Simulation summary

TiS2 (P-3m1)
functional: PBE+D3(BJ)
remark: without LO-TO splitting
highest phonon wavenumber at q = 0 (without LO–TO splitting): 384 cm⁻¹

MgCdZnO3 (P3m1)
functional: r²SCAN
CBM effective mass: 0.24 m_e

potassium tetrafluoroargentate(II) (I4/mmm)
functional: vdW-DF-C09
calculated energy gap: 0.00 eV

lanthanum yttrium oxide (P3m1)
functional: LDA
average high-frequency dielectric constant: 4.649
static refractive index n(0) averaged over directions: 2.156
Δn (ne − no): -0.044

Hg4Zn2Se3Te3 (Pm)
functional: PET-OMat-S (machine-learned potential)
volume: 31.2 Å^3/atom

EuSiN2 (P3m1)
functional: GGA-PBE
volume: 14.0 Å^3/atom

Ga2B2N3P (Pmm2), at 2 GPa
functional: GW (G0W0 from PBE)
calculated energy gap: 2.45 eV

C54 titanium disilicide (Fddd), +1% biaxial strain in the (001) plane
functional: BLYP
volume: 15.4 Å^3/atom
measured: unstrained TiSi2 (Fddd): volume = 14.14 Å³/atom (diffraction)

K2AgBi (Cmcm), -0.75% uniaxial strain along [100]
functional: GLLB-SC
hole effective mass (harmonic mean over directions): 1.685 m_e

Ge2AlTaO6 (Fm-3m)
functional: MACE-MPA-0 (machine-learned potential)
remark: without LO-TO splitting
highest phonon wavenumber at q = 0 (without LO–TO splitting): 863 cm⁻¹

In6P3As2Sb (P-4m2)
functional: r²SCAN
volume: 28.1 Å^3/atom

In2Al3As5 (R3m)
functional: LDA
volume: 24.3 Å^3/atom

GaSb, sheet, on the lattice of AlSb
functional: LDA+SOC
remark: doubtful
mean density of states in a window of roughly ±0.2 eV centred on EF: 0.413 states/eV per atom

SiCO4 (P2), +3% biaxial strain in the (001) plane
functional: SevenNet-0 (machine-learned potential)
min. optical phonon freq. at Γ (imag. as negative): 82.78 cm⁻¹

rock-salt calcium sulphide (Fm-3m)
functional: GW (G0W0 from LDA)
calculated energy gap: 4.22 eV
measured: band gap = 4.41 eV

ThCr2Si2-type YIr2Si2
functional: r²SCAN
mean density of states in a window of roughly ±0.2 eV centred on EF: 0.308 states/eV per atom